Simulation summary

Within AM05, ordered Sc<sub>0.6</sub>Al<sub>0.4</sub>N (C2/m, no. 12) ([100] axis strained uniaxially by -0.75%) is found to have a calculated band-gap energy of 0.42 eV.
A sheet of Mn2VSbSe5 was studied in MS2, where its D(E) averaged from about 0.2 eV below to about 0.2 eV above E<sub>F</sub> equals 0.116 states/eV per atom, its spin polarization P close to the Fermi level equals 28.22 % and its highest spin moment of any atom equals 4.264 Bohr magnetons.
Fe<sub>2</sub>Ir<sub>2</sub>Li<sub>5</sub>O<sub>10</sub> (C2, no. 5) was studied in PBE+U, where its net magnetic moment μ equals 0.01 Bohr magnetons per atom.
When Co (Fm-3m) is measured, the C12 is 160 GPa (298 K) and the C44 is 92 GPa (298 K). When Co (cubic close-packed (fcc), nanocrystalline, Fm-3m) is measured, the ordered moment is 1.8 μB (film, 21.6 nm, for Co, 300 K, SQUID magnetometry). fcc Co was studied in DFT (PBEsol), where its C<sub>12</sub> equals 200.5 GPa, its C<sub>44</sub> equals 169.1 GPa and its highest spin moment of any atom equals 1.639 Bohr magnetons.
Within DFT (LDA), AgLaOTe (P3m1, no. 156) is found to have a V/N of 24.5 A^3/atom.
Within rVV10, CdCl2-type CoCl2 (R-3m) is found to have a Voigt–Reuss–Hill shear modulus of 12.29 GPa, a Hill-averaged Young's modulus of 32.33 GPa, a C<sub>11</sub> of 70.48 GPa, a C<sub>12</sub> of 30.66 GPa, a C<sub>13</sub> of 12.59 GPa and a C<sub>33</sub> of 34.26 GPa.
Within rigid-ion Morse (force field), CaSrSn2O6 (P4/mmm) is found to have a Voigt–Reuss–Hill shear modulus of 92.54 GPa, a Hill-averaged Young's modulus of 232.0 GPa, a C<sub>11</sub> of 299.9 GPa, a C<sub>12</sub> of 86.69 GPa, a C<sub>13</sub> of 84.96 GPa and a C<sub>33</sub> of 300.6 GPa.
Within PW91, a 2D slab of BrClCo (both in-plane lattice constants changed by +1%) is found to have a net magnetic moment μ of 1.00 Bohr magnetons per atom.
Within DFT (PBE), Fe<sub>4</sub>Hg<sub>5</sub>Pr<sub>4</sub>Tb<sub>5</sub> (P4/mmm, no. 123) is found to have a lattice parameter a of 10.86 Å and a lattice constant c of 3.767 Å.
Within DFT (PBE), LaNi<sub>3</sub>Pb<sub>2</sub> (P6/mmm, no. 191) (under 3 GPa) is found to have a D(E) averaged from about 0.2 eV below to about 0.2 eV above E<sub>F</sub> of 1.098 states/eV per atom.
Within DFT (PBE), Ag<sub>6</sub>InSn (P4/mmm, no. 123) (ε<sub>biax</sub> = +3% in the (001) plane) is found to have a V/N of 19.5 A^3/atom.
Within optB88-vdW, NbS<sub>3</sub>SeW (C2/m, no. 12) (ε<sub>biax</sub> = +0.75% in the (100) plane) is found to have a calculated band-gap energy of 0.00 eV.
Within GW (G0W0@LDA), ordered Ge<sub>0.5</sub>Si<sub>0.5</sub>O<sub>2</sub> (Cmmm, no. 65) ([010] axis strained uniaxially by +1%) is found to have a calculated band-gap energy of 5.37 eV.
Fe<sub>2</sub>NiPt (P2/m, no. 10) (uniaxially strained by +3% along [010], zero transverse strain) was studied in DFT (PBE), where its mean nearest-neighbor separation equals 2.622 Å, its shortest Ni–neighbor distance in the first coordination shell equals 2.622 Å and its maximum first-shell Ni–neighbour separation r<sub>max</sub> equals 2.743 Å.
InO<sub>4</sub>ScZn (R3m, no. 160) was studied in DFT (PBE), where its wavenumber of the lowest-lying optical phonon at the Brillouin zone centre (negative if imaginary) equals 80.94 1/cm.
CoMn (Pm-3m, no. 221) (ε<sub>biax</sub> = +3% in the (111) plane, all other strains zero) was studied in DFT (PBEsol), where its net magnetic moment μ equals 2.02 Bohr magnetons per atom.
AgSbSe2 (R-3m) was studied in DFT (PBEsol) (remark: doubtful), where its D(E) averaged from about 0.2 eV below to about 0.2 eV above E<sub>F</sub> equals 0.137 states/eV per atom.
Experimentally, unstrained Se (gray (metallic), hexagonal, P3121) has a density of 4.81 g/cm³ (293 K). Experimentally, unstrained Se (trigonal A8, P3121) has a = 4.364, c = 4.959 Å (298 K). Se (P3<sub>1</sub>21, no. 152) ([11-20] axis strained uniaxially by -2%) was studied in PBE+D3(BJ), where its lattice parameter a equals 4.054 Å, its lattice constant c equals 5.157 Å, its ρ equals 5.427 g/cm³, its mean nearest-neighbor separation equals 2.447 Å, its shortest Se–neighbor distance in the first coordination shell equals 2.445 Å and its maximum first-shell Se–neighbour separation r<sub>max</sub> equals 2.451 Å.
BaFe2PbO6 (P4/mmm) was studied in AM05, where its D(E) averaged from about 0.2 eV below to about 0.2 eV above E<sub>F</sub> equals 0.232 states/eV per atom, its spin polarization P close to the Fermi level equals -10.57 % and its highest spin moment of any atom equals 2.973 Bohr magnetons.
Within DFT (PBEsol), AlAsInP (P3m1, no. 156) (ε<sub>biax</sub> = -0.5% in the (0001) plane) is found to have a V/N of 23.9 A^3/atom.
Within PET-OMat-S (machine-learned potential), C<sub>3</sub>N<sub>3</sub>Nb<sub>2</sub>Zr<sub>4</sub> (P-3m1, no. 164) (P-3m1 configuration, 17% heteroatomic pairs) is found to have a heat of formation of -1.20 eV atom⁻¹.
Within MACE-MPA-0 (machine-learned potential), BiH<sub>2</sub>NbO<sub>6</sub> (R-3, no. 148) is found to have a wavenumber of the lowest-lying optical phonon at the Brillouin zone centre (negative if imaginary) of -1460 1/cm.
Mo<sub>2</sub>S<sub>3</sub>Te<sub>5</sub>W<sub>2</sub> (Pm, no. 6) ([100] axis strained uniaxially by +0.75%) was studied in DFT (LDA), where its reciprocal of the direction-averaged inverse hole effective mass equals 1.996 m_e.
Within PBE+D3(BJ), CuSe<sub>3</sub> (P4/mmm, no. 123) is found to have a heat of formation of 0.13 eV atom⁻¹.